{"formula": "Pt3RuGe2Si2", "sg": "Pm", "xc": "PBE", "DOS near E_F (about ±0.2 eV) [states/eV per atom]": 0.219}
{"formula": "rhombohedral ScNbCS", "sg": "R3m", "case": "under uniaxial strain of -1.6% in the [0001] direction", "xc": "PBEsol", "DOS near E_F (about ±0.2 eV) [states/eV per atom]": 0.298, "avg. Fermi velocity v_F [10⁵ m/s]": 3.422, "strain energy per atom [meV per atom]": 2.956, "uniaxial stress σ (positive in tension) [GPa]": -3.736}
{"formula": "monoclinic Pb5GeSi2", "sg": "Cm", "xc": "r²SCAN", "DOS near E_F (about ±0.2 eV) [states/eV per atom]": 0.163}
{"formula": "cubic Mn3SnC", "sg": "Pm-3m", "case": "under biaxial strain of +2.4% in the (111) plane", "xc": "PBEsol", "DOS near E_F (about ±0.2 eV) [states/eV per atom]": 0.811, "near-E_F spin polarization [%]": -35.47, "maximum atom-resolved spin moment [μB]": 1.113, "average in-plane stress (σ_xx + σ_yy)/2 (tensile > 0) [GPa]": 8.883, "experimental value": "unstrained Mn3SnC (cubic antiperovskite, Pm-3m): ordered moment = 2.4 μB (powder, for Mn, neutron diffraction)"}
{"formula": "cubic Pd2AuAg", "sg": "Fm-3m", "xc": "vdW-DF-cx", "remark": "doubtful", "DOS near E_F (about ±0.2 eV) [states/eV per atom]": 0.490, "avg. Fermi velocity v_F [10⁵ m/s]": 3.423}
{"formula": "rhombohedral InGaNSb", "sg": "R3m", "case": "under uniaxial strain of -2.4% in the [0001] direction", "xc": "r²SCAN", "DOS near E_F (about ±0.2 eV) [states/eV per atom]": 0.161}
{"formula": "tetragonal Pb2BiTaO6", "sg": "P4/mmm", "xc": "r²SCAN", "DOS near E_F (about ±0.2 eV) [states/eV per atom]": 0.161}
{"formula": "tetragonal Ta2Co", "sg": "I4/mcm", "xc": "PBEsol", "DOS near E_F (about ±0.2 eV) [states/eV per atom]": 0.824, "orientationally averaged unscreened plasma frequency [eV]": 3.737, "intraband plasma energy for polarisation parallel to the basal plane [eV]": 3.772, "Drude plasma frequency for light polarized along c [eV]": 3.666, "direction-averaged ρλ [10⁻¹⁶ Ω m²]": 12.45, "ρ_0λ within the basal plane [10⁻¹⁶ Ω m²]": 12.38}
{"formula": "cubic Au3Ge", "sg": "Fm-3m", "case": "external pressure of 10 GPa", "xc": "PBEsol", "DOS near E_F (about ±0.2 eV) [states/eV per atom]": 0.171, "avg. Fermi velocity v_F [10⁵ m/s]": 12.33}
{"formula": "rhombohedral Mo2RhCoAl4", "sg": "R-3m", "case": "external pressure of 12 GPa", "xc": "PBEsol", "DOS near E_F (about ±0.2 eV) [states/eV per atom]": 1.186, "maximum atom-resolved spin moment [μB]": 0.911}
{"formula": "monoclinic Pt3TeSSe4", "sg": "Cm", "case": "external pressure of 1 GPa", "xc": "rev-vdW-DF2", "DOS near E_F (about ±0.2 eV) [states/eV per atom]": 0.234}
{"formula": "LaCu2", "sg": "P6/mmm", "xc": "PBE", "DOS near E_F (about ±0.2 eV) [states/eV per atom]": 0.624, "avg. Fermi velocity v_F [10⁵ m/s]": 5.283}
{"formula": "orthorhombic Pt2SiGe", "sg": "Pmc2_1", "case": "under uniaxial strain of -0.75% in the [100] direction", "xc": "PBE", "DOS near E_F (about ±0.2 eV) [states/eV per atom]": 0.245, "strain energy per atom [meV per atom]": 0.346, "uniaxial stress σ (positive in tension) [GPa]": -0.878}
{"formula": "CoPtNi2", "sg": "Pmmm", "xc": "r²SCAN", "DOS near E_F (about ±0.2 eV) [states/eV per atom]": 0.950, "avg. Fermi velocity v_F [10⁵ m/s]": 3.178, "near-E_F spin polarization [%]": -66.58, "maximum atom-resolved spin moment [μB]": 2.012}
{"formula": "rock-salt vanadium mononitride", "xc": "r²SCAN", "DOS near E_F (about ±0.2 eV) [states/eV per atom]": 0.788}
{"formula": "WMo", "sg": "Cmmm", "case": "+4.5% biaxial strain in the (010) plane, other dimensions held", "xc": "r²SCAN", "DOS near E_F (about ±0.2 eV) [states/eV per atom]": 0.504, "avg. Fermi velocity v_F [10⁵ m/s]": 7.891}
{"formula": "tetragonal indium(III) phosphide", "sg": "P4/mmm", "xc": "PBEsol", "remark": "doubtful", "DOS near E_F (about ±0.2 eV) [states/eV per atom]": 0.496, "avg. Fermi velocity v_F [10⁵ m/s]": 10.65}
{"formula": "CuSn3O4", "sg": "P4mm", "case": "+1% biaxial strain in the (001) plane", "xc": "LDA", "DOS near E_F (about ±0.2 eV) [states/eV per atom]": 0.226}
{"formula": "rhombohedral ErTaO2S2", "sg": "R-3m", "xc": "PBEsol", "remark": "doubtful", "DOS near E_F (about ±0.2 eV) [states/eV per atom]": 0.849}
{"formula": "tetragonal Hg5Te3S2", "sg": "I4/mmm", "xc": "LDA", "DOS near E_F (about ±0.2 eV) [states/eV per atom]": 0.469}
{"formula": "HfCrFe2", "sg": "P4/mmm", "case": "-2.4% uniaxial strain along [001]", "xc": "PBE", "DOS near E_F (about ±0.2 eV) [states/eV per atom]": 1.245, "avg. Fermi velocity v_F [10⁵ m/s]": 1.878, "strain energy per atom [meV per atom]": 5.879, "uniaxial stress σ (positive in tension) [GPa]": -5.003}
{"formula": "rhombohedral Bi2RuAlO6", "sg": "R-3", "xc": "PBE+U", "DOS near E_F (about ±0.2 eV) [states/eV per atom]": 0.454, "near-E_F spin polarization [%]": -78.99, "maximum atom-resolved spin moment [μB]": 0.625}
{"formula": "hexagonal MoReS4", "sg": "P-6m2", "case": "in the MoReSe4 lattice", "xc": "LDA", "DOS near E_F (about ±0.2 eV) [states/eV per atom]": 0.533}
{"formula": "rock-salt TiN", "sg": "Fm-3m", "xc": "r²SCAN", "DOS near E_F (about ±0.2 eV) [states/eV per atom]": 0.408, "avg. Fermi velocity v_F [10⁵ m/s]": 7.279}
{"formula": "hexagonal Pd6GeSi2", "sg": "P-62m", "case": "under biaxial strain of +3% in the (0001) plane", "xc": "PBE", "DOS near E_F (about ±0.2 eV) [states/eV per atom]": 0.213}
{"formula": "Pt3Cd3Ga2", "sg": "Pmm2", "case": "+0.8% uniaxial strain along [001]", "xc": "rev-vdW-DF2", "DOS near E_F (about ±0.2 eV) [states/eV per atom]": 0.332}
{"formula": "trigonal Pd3AgAuIn", "sg": "P3m1", "case": "in the Pd3AgCuIn lattice", "xc": "LDA (VWN)", "DOS near E_F (about ±0.2 eV) [states/eV per atom]": 0.349}
{"formula": "cubic BeHgF3", "sg": "Pm-3m", "xc": "PBEsol", "DOS near E_F (about ±0.2 eV) [states/eV per atom]": 0.335}
{"formula": "monoclinic Ni3Ag3Sn2", "sg": "Pm", "case": "under uniaxial strain of +1.6% in the [100] direction", "xc": "PBEsol", "DOS near E_F (about ±0.2 eV) [states/eV per atom]": 0.478, "strain energy per atom [meV per atom]": 0.841, "uniaxial stress σ (positive in tension) [GPa]": 1.181}
{"formula": "Sn2Si3CGe4", "sg": "R3m", "xc": "PBEsol", "remark": "doubtful", "DOS near E_F (about ±0.2 eV) [states/eV per atom]": 0.159}
{"formula": "rutile-type iridium dioxide", "case": "-2.25% equibiaxial strain in (001), other strain components zero", "xc": "PBE", "DOS near E_F (about ±0.2 eV) [states/eV per atom]": 0.445}
{"formula": "trigonal GaAlBi2", "sg": "P3m1", "case": "under uniaxial strain of -2.4% in the [0001] direction", "xc": "PBEsol", "remark": "doubtful: the k-mesh, or the interpolation on it, may be too coarse", "DOS near E_F (about ±0.2 eV) [states/eV per atom]": 0.048}